GeS (F-43m) by rev-vdW-DF2 => E_f -0.03 eV atom⁻¹; vs measured: GeS (orthorhombic, Pnma): formation enthalpy = -69 kJ/mol, or -0.358 eV/atom
MgAl2HfO6 (P4/mmm) by PBEsol => E_f -2.78 eV atom⁻¹
ScYO3 (R-3c) by PBE => E_f -3.33 eV atom⁻¹
ordered W0.25Mo0.75N (P-6m2) by PET-MAD-S 1.6 (machine-learned potential) => E_f -0.48 eV atom⁻¹
CaTi4O8 (R-3m) by PBE => E_f -2.98 eV atom⁻¹
ScZnInC2 (P-4m2) by PET-OMAD-S (machine-learned potential) => E_f 0.52 eV atom⁻¹
GaInN2 (R-3m) by PET-OMAD-S (machine-learned potential) => E_f 0.04 eV atom⁻¹
TlAu3S2 (C2/m) by PET-OMAD-S (machine-learned potential) => E_f -0.01 eV atom⁻¹
ordered Ga0.375Al0.625N (P3m1), P3m1 site ordering, fraction of unlike pairs = 38% by PBE (remark: doubtful: it includes the strain energy of another functional's geometry) => E_f -1.17 eV atom⁻¹
Mn2As (P-62m) by SevenNet-0 (machine-learned potential) => E_f -0.19 eV atom⁻¹
K2In3Ga3 (R3m) by PET-MAD-S 1.6 (machine-learned potential) => E_f 0.07 eV atom⁻¹
Ge2CoZnS4 (P4/mmm) by PET-OMat-S (machine-learned potential) => E_f 0.06 eV atom⁻¹
TiMo (Pm-3m) by PET-MAD-S 1.6 (machine-learned potential) => E_f -0.07 eV atom⁻¹
InAlAsSb (Pmm2) by PET-OMat-S (machine-learned potential) => E_f -0.22 eV atom⁻¹
TaCo2Cu (P3m1) by PW91 (remark: doubtful: it includes the strain energy of another functional's geometry) => E_f 0.27 eV atom⁻¹
Ca2ZnN2 (I4/mmm) by r2SCAN (remark: doubtful: it includes the strain energy of another functional's geometry) => E_f -0.85 eV atom⁻¹; vs measured: formation enthalpy = -379 kJ/mol, or -0.785 eV/atom (298 K, calorimetry)